Computed values

cubic Ga₃TiPt₄Ge₄ (space group P4̄3m, no. 215) by r2SCAN meta-GGA => DOS near EF (about ±0.4 eV) 0.343 states/eV per atom
orthorhombic Al₂GaInSb₄ (space group Amm2, no. 38) by PET-MAD-S 1.6 (machine-learned potential) => lowest zone-centre optic mode frequency (negative when imaginary) 33.15 cm-1, orientation-averaged phonon thermal conductivity at 300 K 15.86 W/mK, Tr(κL)/3 at 300 K with zero isotopic mass variance 16.01 W/mK
trigonal Al₂ZnAu₂La (space group P3̄m1, no. 164) by GGA-PBEsol => DOS near EF (about ±0.2 eV) 0.533 states/eV per atom, Voigt–Reuss–Hill shear modulus 31.14 GPa, VRH-averaged elastic modulus E 84.38 GPa, single-crystal elastic constant C11 169.5 GPa, single-crystal elastic constant C12 103.9 GPa, single-crystal elastic constant C13 57.68 GPa
rhombohedral ordered Cs₀.₅Li₀.₅H (space group R3m, no. 160) by optB88-vdW (remark: without LO-TO splitting) => maximum zone-center phonon frequency (no LO-TO splitting) 842 cm-1
tetragonal ZnLa₃N (space group P4/mmm, no. 123) by r2SCAN meta-GGA => DOS near EF (about ±0.4 eV) 0.815 states/eV per atom
orthorhombic Al₃Ga₅Sb₄As₄ (space group Amm2, no. 38) by HSE06 hybrid DFT => frequency of the highest optical mode at Γ in the computed cell 350.7 cm-1, energy relative to the composition-weighted average of Ga₅Al₃Sb₈ and Ga₅Al₃As₈ in their Amm2 forms 35.27 meV per atom
monoclinic Sc₂Sr₂O₅ (space group C2/m, no. 12) by GGA-PBEsol => shear sound speed (polycrystalline) 3.174 km/s, Debye temperature from elastic constants 432.0 K
orthorhombic AlGa₃PAs₃ (space group Pmm2, no. 25), under biaxial strain of +1.5% in the (001) plane by r2SCAN meta-GGA => volume per atom 22.5 Å^3/atom
hexagonal HgO by M08-SO => calculated Eg^dir 5.533 eV
rhombohedral Pb₃Sn₂Se₂Te₃ (space group R3m, no. 160), -2.4% uniaxial strain parallel to [11̄00] by DFT-LDA => ΔE vs. the undeformed cell 3.258 meV per atom, uniaxial stress (+ tensile, − compressive) -1.469 GPa
Pt4Ag3 (space group I4/mmm) by EAM (force field) (remark: without LO-TO splitting) => maximum zone-center phonon frequency (no LO-TO splitting) 172 cm-1
BaGa2Si2 (space group P-3m1) by r2SCAN meta-GGA => formation energy -0.27 eV/atom
orthorhombic ordered Ba₂Sb₀.₇₅As₀.₂₅ (space group Amm2, no. 38) by rVV10 (remark: doubtful: it includes the strain energy of another functional's geometry) => formation energy -0.88 eV/atom
orthorhombic Mo₂NbC₂N (space group Amm2, no. 38) by DFT-LDA => DOS near EF (about ±0.2 eV) 0.199 states/eV per atom
monoclinic Hg₂PdRb₂Cl₈ (space group C2/m, no. 12) by PET-OMat-S (machine-learned potential) => formation energy -1.21 eV/atom
orthorhombic Hf₂PbSrS₅O (space group Imm2, no. 44) by GGA-PBEsol => mean bond length at the S site for 2-fold coordination 2.517 Å
monoclinic Hf₂SrBa₃Se₈ (space group C2, no. 5) by r2SCAN meta-GGA => relative permittivity εr (electronic contribution, averaged over directions) 4.858, mean long-wavelength refractive index 2.204
cubic CaH₂ (space group Fm3̄m, no. 225) by WC (remark: doubtful: it includes the strain energy of another functional's geometry) => total-energy difference E − E_Pnma 44.89 meV per atom
tetragonal Ti₃Sr₄O₁₀ (space group I4/mmm, no. 139), under biaxial strain of -1% in the (001) plane by r2SCAN meta-GGA => out-of-plane strain normal to (001) 0.672 %
Ba2AgO2F (space group R-3m) by GGA-PBEsol => mean long-wavelength refractive index 1.936, double refraction (ne − no) -0.102
rhombohedral BSe (space group R3̄m, no. 166) by DD-r2SCANH => calculated Eg^dir 4.114 eV
zinc-blende BP (space group F4̄3m, no. 216), -3.6% uniaxial strain parallel to [001] by GGA-PBEsol (remark: without LO-TO splitting) => maximum zone-center phonon frequency (no LO-TO splitting) 827 cm-1; vs experiment: unstrained BP (zinc blende, F-43m): highest zone-centre phonon 794 cm⁻¹ (300 K, Raman scattering)
orthorhombic Al₂CuIrMo₂ (space group F222, no. 22) by HSE06 hybrid DFT => lowest zone-centre optic mode frequency (negative when imaginary) 93.64 cm-1
LiNO3 (space group R32) by RPA@r2SCAN (remark: doubtful: it includes the strain energy of another functional's geometry) => formation energy -0.92 eV/atom; vs experiment: LiNO3 (R-3c): formation enthalpy -115.47 kcal/mol, or -1.0015 eV/atom (298 K)